Q: What does r2SCAN meta-GGA give for hexagonal SrV2H6 (space group P6/mmm, No. 191)?
A: The mass per unit volume is 3.48 g cm⁻³, the decomposition energy (negative if stable) is 19 meV atom⁻¹ and the crystal binding energy relative to isolated atoms is 3.20 eV atom⁻¹.

Task: estimate the r2SCAN+U+rVV10 result for cupromolybdite (Cu3Mo2O9).
Answer: site magnetic moment (max.) 0.73 Bohr magnetons, volume magnetization μ_0M 0.00 T and min(E_non-FM) − E_FM -12 meV per magnetic atom
Experimentally, it has an ordered moment of 0.74 μB (for Cu, the largest of the copper sites' moments, at 1.6 K, by neutron diffraction, on a powder).

Q: What does r2SCAN+rVV10 give for Cs2SiO2S (space group C2/m)?
A: The calculated electronic band gap is 4.05 eV.

Task: estimate the r2SCAN meta-GGA result for orthorhombic Sr3Pd4As4 (space group Pmmm, No. 47).
Answer: bulk modulus B_0 81 GPa

Task: estimate the derived from the RPA on the volume (on r2SCAN's orbitals) result for monoclinic Th2NiSi2 (space group C2/m, No. 12).
Answer: RPA-calculated Th mass loading per unit volume 7.23 g cm⁻³

Task: estimate the r2SCAN meta-GGA result for CaTeO4 (space group Pbcn).
Answer: shear modulus of elasticity 44 GPa and elastic modulus 115 GPa

Q: What does r2SCAN+rVV10 give for orthorhombic RbSrBr3 (space group Cmcm, No. 63)?
A: The shear modulus of elasticity is 8 GPa and the elastic modulus is 22 GPa.

Task: estimate the r2SCAN meta-GGA result for triclinic Fe13Ti7O30 (space group P1, No. 1).
Answer: mass per unit volume 5.01 g cm⁻³, decomposition energy (negative if stable) 35 meV atom⁻¹ and crystal binding energy relative to isolated atoms 5.85 eV atom⁻¹

Q: What does r2SCAN meta-GGA give for monoclinic Ag2CdSnSe2S2 (space group C2, No. 5)?
A: The average volume per atom is 26.2 Å3/atom.

Q: What does r2SCAN meta-GGA give for orthorhombic HfTiP (space group Pnma, No. 62)?
A: The shear modulus of elasticity is 100 GPa and the elastic modulus is 250 GPa.

Q: What does r2SCAN+rVV10 give for tetragonal ZnIn2SnP4 (space group I-42m, No. 121)?
A: The total magnetic moment per atom is 0.00 μB per atom.

Task: estimate the r2SCAN meta-GGA result for Co3Sn2 (space group Pnma).
Answer: mass per unit volume 9.00 g cm⁻³, decomposition energy (negative if stable) 96 meV atom⁻¹, crystal binding energy relative to isolated atoms 4.04 eV atom⁻¹ and DOS at the Fermi level 0.63 per eV per atom